Calculated properties

Mg6Ga3SiGe2 (C2); DFT (PBEsol); volume 19.4 Å³/atom
monoclinic Ru2Co2Ni (P2/m); MACE-MPA-0 (machine-learned potential); volume 12.4 Å³/atom
cubic CaSiO3 perovskite (Pm-3m), +4.5% biaxial strain in the (110) plane; DFT (PBEsol); volume 9.8 Å³/atom [lab value: unstrained CaSiO3 (P-1): volume 12.56 Å³/atom (diffraction)]
tetragonal Ba2AgAu4As3 (P-4m2); DFT (r2SCAN); volume 23.4 Å³/atom
cubic Cs2AgInCl6; DFT (r2SCAN); volume 29.1 Å³/atom [lab value: volume 28.68 Å³/atom (213 K, diffraction)]
CePdGa6 (P4/mmm); DFT (r2SCAN) (remark: doubtful); volume 18.6 Å³/atom
monoclinic Sr2Cu2TiSe5 (C2/m); DFT (r2SCAN); volume 22.9 Å³/atom
tetragonal Cd2ZnSe3 (I-4m2), P = 3 GPa; DFT (r2SCAN); volume 25.5 Å³/atom
tetragonal Au2AgSn (I-4m2); DFT (LDA); volume 18.0 Å³/atom
orthorhombic Mg2GeO4 (Imma), -1% uniaxial strain parallel to [001]; GAM; volume 10.6 Å³/atom [lab value: unstrained Mg2GeO4 (Fd-3m): volume 10.01 Å³/atom (diffraction)]
rhombohedral HgSbAs (R3m); WC; volume 24.1 Å³/atom
tetragonal HfTiAu (P4/nmm); r²SCAN+SOC; volume 18.5 Å³/atom
β-MoGe2 (I4/mmm), -0.8% uniaxial strain parallel to [001]; hybrid DFT (HSE06); volume 14.8 Å³/atom [lab value: unstrained MoGe2 (Pnma): volume 15.65 Å³/atom (diffraction)]
orthorhombic ordered In0.25Al0.75P0.25As0.75 (Pmm2), -1% uniaxial strain parallel to [010]; PET-MAD-S 1.6 (machine-learned potential); volume 23.4 Å³/atom
monoclinic ordered InP0.6As0.2Sb0.2 (Cm), +1.5% isotropic strain within the (001) plane; DFT (r2SCAN); volume 28.4 Å³/atom
rhombohedral TiTa2VC3 (R3m); hybrid DFT (HSE06); volume 11.4 Å³/atom
AgTl4AlSe8 (P-42m); optB86b-vdW; volume 28.9 Å³/atom
V3Cr2W7 (Immm); DFT (r2SCAN); volume 14.4 Å³/atom
ZrSe2Cl2 (C2/m); rVV10; volume 25.2 Å³/atom
tetragonal MoVC (I-42d); r²SCAN+SOC; volume 11.9 Å³/atom
α-SnSe (Pnma), -0.8% uniaxial strain along [100]; rVV10; volume 28.7 Å³/atom [lab value: unstrained SnSe (Fm-3m): volume 27.27 Å³/atom (diffraction)]
cubic GaTaO4 (F-43m); DFT (r2SCAN); volume 25.0 Å³/atom
rhombohedral SrAg4P2 (R-3m); HISS; volume 19.9 Å³/atom
triclinic SnPb2O4 (P1), +4.5% isotropic strain within the (001) plane; rVV10; volume 19.1 Å³/atom